Computed values

1. cubic BAs in F-43m: DFT (PBE) (remark: without LO-TO splitting) highest Γ-point phonon frequency 680 cm⁻¹ [measured: highest zone-centre phonon 698 cm⁻¹ (zinc blende, single crystal, 294 K, Raman spectroscopy)]
2. HfZr4N5 in R-3m: DFT (PBE) formation energy per atom -1.76 eV per atom
3. Pb6S3SeTe2 in C2/m, (100)-plane biaxial strain: +0.5%: DFT (PBE) distance from Se to its farthest first-shell neighbor 3.143 angstrom, lattice strain perpendicular to the (100) planes -0.357 %
4. ZrGeO4 in P4/nbm: PBE+U+D3(BJ)-ATM average volume per atom 10.4 Å³/atom [measured: ZrGeO4 (I41/a): volume 10.41 Å³/atom (diffraction)]
5. Cs4NiAs2Cl12 in R-3m: DFT (PBEsol) formation energy per atom -1.34 eV per atom
6. Nb3Al3C5 in P63/mmc: r2SCAN meta-GGA density of states within about 0.4 eV of the Fermi energy 0.288 states/eV per atom
7. MgGeO3 in R32, (11-20)-plane biaxial strain: +0.8%: DFT (PBE) electron band mass 0.29 mₑ
8. YAl2Cu3O6 in C2/m: r2SCAN meta-GGA (remark: doubtful: it includes the strain energy of another functional's geometry) formation energy per atom -2.35 eV per atom
9. BaN2 in I4/mmm: PET-OMAD-S (machine-learned potential) average volume per atom 17.9 Å³/atom [measured: BaN2 (C2/c): volume 18.39 Å³/atom (295 K, diffraction)]
10. w-BN in P6_3mc, +3% [0001] uniaxial strain: DFT (PBEsol) average volume per atom 6.0 Å³/atom [measured: unstrained BN (F-43m): volume 5.91 Å³/atom (diffraction)]
11. Ba2ZrPbO6 in P4/mmm, uniaxial [001] strain of +3%, laterally clamped: PET-OMAD-S+D3(BJ) (machine-learned potential) E_strain 10.23 meV atom⁻¹, σ (uniaxial, tension positive) 6.936 GPa
12. cubic ZnS, -2% [111] uniaxial strain: DFT-LDA calculated energy band gap 2.06 eV [measured: unstrained ZnS (sphalerite, F-43m): band gap 3.6 eV]
13. GeSb2Se2Te2, freestanding sheet, -2% in-plane uniaxial strain perpendicular to the shortest lattice vector: rVV10 (remark: doubtful) EA 4.12 eV
14. Mo9PtCoCu in P4mm: MACE-MPA-0 (machine-learned potential) average volume per atom 14.9 Å³/atom
15. ordered Sn0.25Si0.25Ge0.5 in Cm: r2SCAN meta-GGA formation energy per atom 0.06 eV per atom
16. NiCoAl in F-43m, -0.75% biaxial strain in the (001) plane: PET-OMat-S (machine-learned potential) average volume per atom 13.6 Å³/atom